According to GGA-PBE, PtNiAl3 [P3m1] has a volume of 15.1 Å^3/atom.
At the r²SCAN level, InLiO [P4/mmm, no. 123] shows a volume of 13.3 Å^3/atom.
According to GGA-PBEsol, La2ScTaO7 [Cmmm, no. 65] has a volume of 14.0 Å^3/atom.
At the GGA-PBEsol level, Sr3FeIrO6 [R-3c, no. 167] shows a volume of 13.2 Å^3/atom.
At the GGA-PBE level, ordered Cd0.5Hg0.5Te [P3m1, no. 156] (P3m1 chemical order, 12% hetero-pairs) shows a volume of 36.6 Å^3/atom.
According to GFN1-xTB (tight binding), ScB5As6 [Amm2, no. 38] has a volume of 13.4 Å^3/atom.
At the MACE-MPA-0 (machine-learned potential) level, TiSi [Fm-3m] shows a volume of 16.1 Å^3/atom.
According to r²SCAN, TaNbVN3 [Amm2, no. 38] has a volume of 10.1 Å^3/atom.
According to GGA-PBEsol, ordered W0.5Mo0.5O3 [P4/nmm, no. 129] (+0.5% equibiaxial strain in (110)) has a volume of 14.1 Å^3/atom.
According to PBE+D4, ordered InSe0.5S0.5 [P-3m1, no. 164] has a volume of 27.9 Å^3/atom.
According to GGA-PBEsol, RuPdZnPb [P4mm, no. 99] (-1.6% equibiaxial strain in (001)) has a volume of 15.9 Å^3/atom.
At the RPBE level, ordered Hf0.75Ti0.25O2 [Cmmm, no. 65] shows a volume of 10.8 Å^3/atom.
According to GGA-PBEsol, SnSi3O8 [Pmmm] (-2% biaxial strain in the (001) plane) has a volume of 8.7 Å^3/atom.
According to vdW-DF-C09, NaLiNb2O6 [R3, no. 146] (pressurized to 2 GPa) has a volume of 11.2 Å^3/atom.
According to PET-MAD-S 1.6 (machine-learned potential), CaMg2Sb2 [P-3m1] (+1.2% biaxial strain in the (10-10) plane) has a volume of 28.9 Å^3/atom. In experiments on unstrained CaMg2Sb2 (P-3m1), the volume is 28.51 Å³/atom (diffraction).
At the r2SCAN+SOC level, K3VO4 [I-42m] shows a volume of 20.1 Å^3/atom. In experiments on it, the volume is 17.82 Å³/atom (diffraction).
At the EAM (force field) level, Pt3NiAl4 [R3, no. 146] (+1.2% equibiaxial strain in (0001)) shows a volume of 14.9 Å^3/atom.
According to r²SCAN, CdInGaSe4 [I-4] (-4.5% biaxial strain in the (110) plane) has a volume of 25.8 Å^3/atom.
At the vdW-DF-cx level, ScAu2 [P6/mmm, no. 191] (pressurized to 3 GPa) shows a volume of 18.0 Å^3/atom.
At the GFN1-xTB (tight binding) level, ordered AlP0.25As0.75 [P-4m2, no. 115] shows a volume of 21.6 Å^3/atom.
According to GGA-PBE, Ta3Mn2C [P4132, no. 213] has a volume of 14.3 Å^3/atom.
At the PET-OMat-S+D3(BJ) (machine-learned potential) level, Na2Zn2O3 [P43212, no. 96] (+2% equibiaxial strain in (100)) shows a volume of 13.1 Å^3/atom. Measurements on unstrained Na2Zn2O3 (P21/c) find a volume of 12.91 Å³/atom (diffraction).
According to PET-OMat-S (machine-learned potential), CdHg5Te6 [C2, no. 5] has a volume of 33.6 Å^3/atom.
According to LDA, ordered CrSe0.5Te0.5 [P4mm, no. 99] (uniaxial strain ε = +0.8% along [100]) has a volume of 19.1 Å^3/atom.
At the r²SCAN level, CaZn3O4 [Fmm2, no. 42] (ordered variant in I-42m) shows a volume of 13.1 Å^3/atom.
According to SCAN, ordered Sn0.5Si0.5O2 [Cmmm, no. 65] has a volume of 9.8 Å^3/atom.
According to GGA-PBE, In2Ga3N2As3 [Imm2, no. 44] (uniaxial strain ε = +0.5% along [100]) has a volume of 20.3 Å^3/atom.
According to LDA, In3PAs2 [Imm2, no. 44] has a volume of 26.5 Å^3/atom.
According to MACE-MPA-0 (machine-learned potential), MgCd3Zn4O8 [Pm, no. 6] (uniaxial strain ε = +0.75% along [001]) has a volume of 14.0 Å^3/atom.
According to GGA-PBE, Pd6GeSi2 [P-6, no. 174] (uniaxial strain ε = +2% along [0001]) has a volume of 14.9 Å^3/atom.
At the GGA-PBE level, NbMoN2 [P63/mmc, no. 194] (-1.5% equibiaxial strain in (0001)) shows a volume of 10.2 Å^3/atom.
According to GGA-PBE, HfZrO4 [P-4m2] (+0.8% biaxial strain in the (001) plane) has a volume of 11.5 Å^3/atom.